DFT results

We ran MACE-MPA-0 (machine-learned potential) on InBP2 (R3m) (remark: without LO-TO splitting) and found that its highest zone-center phonon is 595 cm-1.
When an atomically thin sheet of HgSiCSe is calculated with GGA-PBE (remark: without LO-TO splitting), the highest zone-center phonon is 753 cm-1.
When BAl3N4 (Pmm2) is calculated with PET-MAD-S 1.6 (machine-learned potential) (remark: without LO-TO splitting), the highest zone-center phonon is 924 cm-1.
Experiment gives C (Fmmm) a highest zone-centre phonon of 1584 cm⁻¹ (nanostructure, Raman). We ran rVV10 on C (Fmmm) (+4.5% shear strain between [010] and [001]) (remark: without LO-TO splitting) and found that its highest zone-center phonon is 1543 cm-1.
When Pb5Zn3S7Se (P3m1) is calculated with PET-OMat-S (machine-learned potential) (remark: without LO-TO splitting), the highest zone-center phonon is 288 cm-1.
When NaCuTaNbO6 (R3) is calculated with SevenNet-l3i5 (machine-learned potential) (remark: without LO-TO splitting), the highest zone-center phonon is 847 cm-1.
We ran MACE-MPA-0 (machine-learned potential) on EuAlGe (P-6m2) (remark: without LO-TO splitting) and found that its highest zone-center phonon is 330 cm-1.
We ran GGA-PBEsol on Ag3TaSe2Te2 (Cmm2) (remark: without LO-TO splitting) and found that its highest zone-center phonon is 252 cm-1.
When an atomically thin sheet of WSSe (both in-plane lattice constants changed by +1.2%) is calculated with GGA-PBE (remark: without LO-TO splitting), the highest zone-center phonon is 406 cm-1.
Experimentally, Si (Fd-3m) has a highest zone-centre phonon of 520 cm⁻¹ (Raman scattering). When Si (P63/mmc) is calculated with r²SCAN (remark: without LO-TO splitting), the highest zone-center phonon is 261 cm-1.
Measurements on unstrained Ba2YNbO6 (Fm-3m) find a highest zone-centre phonon of 806 cm⁻¹ (powder, Raman). We ran GGA-PBEsol on Ba2YNbO6 (Fm-3m) (-2% biaxial strain in the (111) plane) (remark: without LO-TO splitting) and found that its highest zone-center phonon is 828 cm-1.
When NaCl-type LaSb ((001)-plane biaxial strain: +1.5%, cell clamped out of plane) is calculated with GGA-PBEsol (remark: without LO-TO splitting), the highest zone-center phonon is 133 cm-1.
We ran GGA-PBEsol on an atomically thin sheet of SnSiSSe3 (remark: without LO-TO splitting) and found that its highest zone-center phonon is 422 cm-1.
We ran SevenNet-l3i5 (machine-learned potential) on Sn2ScTaO6 (P4/mmm) (remark: without LO-TO splitting) and found that its highest zone-center phonon is 740 cm-1.
When AlN (F-43m) is measured, the highest zone-centre phonon is 646 cm⁻¹ (film, infrared spectroscopic ellipsometry). When cubic AlN (F-43m) (+0.8% (110) biaxial strain) is calculated with GGA-PBE (remark: without LO-TO splitting), the highest zone-center phonon is 629 cm-1.
We ran PET-OMat-S (machine-learned potential) on NaSbSeTe (P3m1) (remark: doubtful: it relaxed to a cell whose proportions differ from the given one's by over 8%; without LO-TO splitting) and found that its highest zone-center phonon is 192 cm-1.
When CuInTe2 (I-42d) is calculated with GGA-PBE (remark: without LO-TO splitting), the highest zone-center phonon is 161 cm-1.
When InGa5As6 (P3m1) is calculated with r²SCAN (remark: without LO-TO splitting), the highest zone-center phonon is 278 cm-1.
Measurements on unstrained ZrO2 (monoclinic, P21/c) find a highest zone-centre phonon of 757 cm⁻¹ (highest Raman-active mode, Raman spectroscopy). We ran GGA-PBE on ZrO2 (P42/mnm) (on the lattice of TiO2) (remark: without LO-TO splitting) and found that its highest zone-center phonon is 987 cm-1.
In the lab, RbF (Fm-3m) shows a highest zone-centre phonon of 156 cm⁻¹ (far-infrared reflection). When RbF (P63/mmc) is calculated with GGA-PBE (remark: without LO-TO splitting), the highest zone-center phonon is 166 cm-1.
Experiment gives MoSi2 (I4/mmm) at ambient pressure a highest zone-centre phonon of 440 cm⁻¹ (Raman scattering). We ran DFT-LDA on α-MoSi2 (I4/mmm) (external pressure of 12 GPa) (remark: without LO-TO splitting) and found that its highest zone-center phonon is 474 cm-1.
When TaNbWC3 (I4mm) is calculated with PET-OMat-S (machine-learned potential) (remark: without LO-TO splitting), the highest zone-center phonon is 642 cm-1.
In the lab, BeTe (F-43m) shows a highest zone-centre phonon of 461 cm⁻¹ (film, Raman scattering). When BeTe (F-43m) is calculated with SCAN (remark: without LO-TO splitting), the highest zone-center phonon is 468 cm-1.
We ran PET-OMAD-S (machine-learned potential) on In5AlN4As2 (Cm) (remark: without LO-TO splitting) and found that its highest zone-center phonon is 642 cm-1.
We ran r²SCAN on SrHfSb2Se2 (P4mm) (remark: without LO-TO splitting) and found that its highest zone-center phonon is 180 cm-1.
When HfZrN (Cmmm) is calculated with GGA-PBEsol (remark: without LO-TO splitting), the highest zone-center phonon is 567 cm-1.
We ran GGA-PBE on a sheet of Hf2S3Se (+3% uniaxial strain in its plane, at right angles to a shortest lattice vector) (remark: without LO-TO splitting) and found that its highest zone-center phonon is 309 cm-1.
When unstrained ZnS (F-43m) is measured, the highest zone-centre phonon is 276.9 cm⁻¹ (inelastic neutron scattering at room temperature). We ran CHGNet 0.3.0 (machine-learned potential) on zincblende ZnS (-1% (001) biaxial strain) (remark: without LO-TO splitting) and found that its highest zone-center phonon is 259 cm-1.
When CuH (P63mc) is calculated with CHGNet 0.3.0 (machine-learned potential) (remark: without LO-TO splitting), the highest zone-center phonon is 1147 cm-1.
When L21 FeCo2Ge is calculated with SevenNet-0 (machine-learned potential) (remark: without LO-TO splitting), the highest zone-center phonon is 214 cm-1.
We ran GGA-PBE on TiSiC2 (P3m1) (+3.6% biaxial strain in the (0001) plane, other dimensions held) (remark: without LO-TO splitting) and found that its highest zone-center phonon is 769 cm-1.
When YScInN3 (P3m1) is calculated with r²SCAN (remark: without LO-TO splitting), the highest zone-center phonon is 612 cm-1.